At the DFT (PBEsol) level, C2OZr4 in No. 12 shows a formation enthalpy of -1.39 eV atom⁻¹. At the DFT (PBEsol) level, a neutral Co-on-Si antisite in Sc2CoSi2 in P4/mbm (30-atom cell, from the pure elements) shows a formation enthalpy of 2.19 eV. At the hybrid DFT (HSE06) level, a neutral B interstitial (B_i) in Sb5Ti11 in No. 5 (32-atom cell, Sb-rich) (remark: doubtful: it includes the strain energy of another functional's geometry) shows a formation enthalpy of 1.24 eV. At the hybrid DFT (HSE06) level, the (101) surface of TiRu3Al2 in P4/mmm (11.4 Å film) shows a near-Fermi-level density of states (DOS, window half-width ≈ 0.2 eV) of 0.382 states/eV per atom. At the DSH level, Sn on the Si site (Sn_Si) in chalcopyrite-type P2SiZn (1 in 8) shows a calculated max. energy gap near E_F of 2.028 eV and a calculated energy separation between the highest filled and lowest empty states of 2.028 eV. Measurements on P2SiZn (chalcopyrite, I-42d) find a band gap of 2.1 eV (earlier experiments on single crystals). At the r2SCAN+SOC level, C2Cu3GaLa2Os4 in No. 107 (remark: doubtful: it includes the strain energy of another functional's geometry) shows a formation enthalpy of -0.13 eV atom⁻¹. At the DFT-LDA level, neutral Te on the Sb site (Te_Sb) (next to 2 Se and 4 Te) in a sheet of Sb2SeTe2 (20-atom cell) shows a WF of 4.76 eV. At the rev-vdW-DF2 level, a neutral vacant N site (Va_N) (next to 2 Ta and 2 Zr) in N4Ta2Zr in No. 63 (42-atom cell, from the pure elements) (remark: doubtful: it includes the strain energy of another functional's geometry) shows a formation enthalpy of 3.27 eV. At the hybrid DFT (HSE06) level, AuPSr(11-20) in No. 187 (8.6 Å film) shows an electron affinity χ of 2.94 eV. At the PET-OMat-S (machine-learned potential) level, Fe6SiSn2 in No. 189 shows an elastic stiffness c44 of 34.97 GPa, a frequency of the highest optical mode at Γ in the computed cell of 413.1 cm⁻¹, a Poisson's ratio ν_H in the Hill approximation of 0.383, a polycrystalline longitudinal sound velocity of 4.355 km s⁻¹, a transverse wave speed c_T in a polycrystalline solid of 1.894 km s⁻¹ and a θ_D from elastic constants of 263.2 K. According to MACE-MPA-0 (machine-learned potential), CoMnNi8Pt4 in No. 2 has a G_VRH of 82.81 GPa, a Young's modulus (Voigt–Reuss–Hill average) of 219.6 GPa, a frequency of the highest optical mode at Γ in the computed cell of 241.4 cm⁻¹, an excess enthalpy over a mechanical mixture of C2/m CoPt2Ni4 and C2/m MnPt2Ni4 of -3.699 meV atom⁻¹, a Poisson's ratio ν_H in the Hill approximation of 0.326 and a polycrystalline longitudinal sound velocity of 5.012 km s⁻¹. According to DFT-LDA, the (010) surface of Ru3NiAl6 in Amm2 (6.5 Å film) has a near-Fermi-level density of states (DOS, window half-width ≈ 0.2 eV) of 0.607 states/eV per atom. At the DFT-LDA level, Ge3Si3V2W in No. 5 (remark: doubtful: it includes the strain energy of another functional's geometry) shows a formation enthalpy of -0.31 eV atom⁻¹. According to hybrid DFT (HSE06), a neutral vacant At site (Va_At) in AgAt in No. 216 (32-atom cell) has a calculated max. energy gap near E_F of 0.566 eV and a calculated energy separation between the highest filled and lowest empty states of 0.000 eV. At the DFT (r2SCAN) level, neutral Sb on the Zn site (Sb_Zn) (site 1 of 2) in GeSb4Zn3 in No. 121 (32-atom cell, from the pure elements) shows a formation enthalpy of -0.22 eV. According to TM, Ag substituting for Co in TiCoSi in P-62m (1 in 9) (remark: doubtful: it includes the strain energy of another functional's geometry) has a substitution energy E_sub of 1.82 eV. According to DFT (PBEsol), a neutral Ga self-interstitial (Ga_i) in Ga2In3Sb5 in No. 8 (30-atom cell) has a calculated energy separation between the highest filled and lowest empty states of 0.000 eV. At the PET-OMAD-S (machine-learned potential) level, C3NSi2Ti8 in No. 8 shows an incompressibility of 179 GPa. According to BEEF-vdW, AsSbSc2 in No. 194 (remark: doubtful) has a near-Fermi-level density of states (DOS, window half-width ≈ 0.4 eV) of 0.261 states/eV per atom. According to r2SCAN-L, SSbSc4SeTe in No. 10 has a formation enthalpy of -1.50 eV atom⁻¹. According to HISS, Cl4HNa5(100) in No. 139 (5.9 Å film) has a calculated electronic band gap of 4.17 eV. According to DFT (r2SCAN), CrNi5 in No. 189 (remark: doubtful) has a lowest optical phonon frequency at Γ (imaginary shown as negative) of 137.1 cm⁻¹. According to DFT-LDA, a neutral vacant O site (Va_O) (site 5 of 5) in AsMg2O7P in No. 8 (55-atom cell) has a calculated max. energy gap near E_F of 3.504 eV and a calculated energy separation between the highest filled and lowest empty states of 3.504 eV. At the DFT-LDA level, Cl on the S site (Cl_S) in F5KN2O2S in No. 11 (1 in 4) shows a calculated energy separation between the highest filled and lowest empty states of 0.669 eV. At the hybrid DFT (HSE06) level, hexagonal La2O3(10-11) in No. 164 (8.9 Å film) shows an ionization potential of 2.96 eV. At the r2SCAN+SOC level, In3Ir2TiZr2(010) in No. 38 (12.9 Å film) shows a WF of 3.89 eV. At the PET-MAD-S 1.6 (machine-learned potential) level, Si on the Ga site (Si_Ga) in GaGeO3 in No. 162 (1 in 6) shows a substitution energy E_sub of -1.55 eV. At the hybrid DFT (HSE06) level, a neutral vacant Se site (Va_Se) in a sheet of SbSe3Si (30-atom cell) shows an electron affinity χ of 4.36 eV. According to GAM, S2Sb6Te7(110) in No. 12 (8.2 Å film) has an electron affinity χ of 4.20 eV. At the hybrid DFT (HSE06) level, a neutral O self-interstitial (O_i) in AsMnOZn in No. 129 (32-atom cell) shows a near-Fermi-level density of states (DOS, window half-width ≈ 0.4 eV) of 0.195 states/eV per atom, a spin polarization ratio near the Fermi energy of 17.91 % and a maximum spin magnetic moment on a single atom of 4.244 μ_B. According to WC, Sr6CuAg5Zn6 in P-62m (remark: doubtful: it includes the strain energy of another functional's geometry) has a formation enthalpy of -0.17 eV atom⁻¹. At the r2SCAN+D3(BJ) level, an isolated sheet of S4Sb6Se2Te3 in No. 8 (1 layer) (remark: doubtful) shows an ionization potential of 5.12 eV.